[DFT-HSE06] As1 Ga1 In1 P1 [R3m, No. 160], +2.4% biaxial strain in the (0001) plane: calculated band gap = 0.8 eV
[DFT-PBEsol] Ga1 O6 Sc3 [R3, No. 146], at 20 GPa: calculated band gap = 4.3 eV
[DFT-PBE] chalcopyrite cadmium germanium phosphide [I-42d, No. 122]: calculated band gap = 0.6 eV [experiment: band gap 1.8 eV]
[DFT-r2SCAN] Ge6 Mn6 Sc1 [P6/mmm, No. 191]: calculated band gap = 0.0 eV